MgScYO4 (space group Aem2), at 6 GPa by DFT-PBE → average volume per atom 11.6 A^3/atom
PbZrSr₂O₆ (space group P4/mmm) by DFT (LDA) → conduction-band effective mass 0.19 m₀
TlKBr₂ (space group P3̄m1) by DFT-PBEsol → frequency of the lowest Γ-point optical mode (negative values denote imaginary frequencies) 40.21 cm-1
SnIn₂AgAu₄ (space group Pmm2), -2.25% uniaxial strain parallel to [100] by DFT-r2SCAN → lattice parameter a 3.525 angstrom, lattice parameter b 4.369 angstrom, c-axis lattice parameter 10.69 angstrom, mass density 12.55 g/cm³, mean NN distance 2.813 angstrom, d_min(Ag–first shell) 2.845 angstrom
ThAsTe (space group P4/nmm) by DFT-r2SCAN → bulk modulus 78 GPa
Cs2Na2PBr (space group P4mm) by GW (G0W0@PBE) → theoretical smallest valence-to-conduction band gap at the same k-point 0.853 eV
Pb₆C₅ (space group C2/m) by DFT-PBEsol → electronic DOS in a window of about ±0.4 eV centered on the Fermi energy 0.433 states/eV per atom
La2C3 (space group I-43d), -1% uniaxial strain along [111] by DFT-PBE → d_min(C–first shell) 1.331 angstrom, longest C–neighbour distance in the first coordination sphere 1.331 angstrom
GaNaK₂P₂ (space group Ibam), -1.5% uniaxial strain parallel to [010] by PBE+D4 → average volume per atom 25.1 A^3/atom; vs experiment: unstrained GaNaK2P2 (Ibam): volume 25.56 Å³/atom (diffraction)
Zn₂Be₂SeSTe₂ (space group P3m1) by DFT-HSE06 → theoretical smallest valence-to-conduction band gap at the same k-point 1.890 eV
Ir₃Mn₃La₂Ge₄ (space group P2/m), +1.5% (001) biaxial strain by DFT-PBEsol → lattice parameter a 5.546 angstrom, lattice parameter b 7.789 angstrom, c-axis lattice parameter 5.458 angstrom, mass density 10.58 g/cm³, mean NN distance 2.611 angstrom, d_min(Ge–first shell) 2.485 angstrom
CuLiIBr (space group P3m1) by DFT-r2SCAN → enthalpy of formation -1.04 eV per atom
AlGa₅In₂P₈ (space group P3m1) by PET-OMAD-S (machine-learned potential) → enthalpy of formation -0.34 eV per atom
β-Fe₂PO₅, +1% (001) biaxial strain by DFT-PBEsol → total magnetic moment per atom 0.00 Bohr magnetons per atom
PtCu2 (space group C2/m), +2% biaxial strain in the (001) plane by MEAM (force field) → strain energy per atom 6.684 meV per atom, mean biaxial stress (tension positive) 4.074 GPa
MnS (space group P63/mmc), at 9 GPa by r2SCAN+rVV10 → DOS(EF) 0.058 states/eV per atom, maximum site-projected spin moment 3.705 μB; vs experiment: MnS (Fm-3m) at ambient pressure: ordered moment 4.54 μB (powder, for Mn, 4.2 K, neutron diffraction)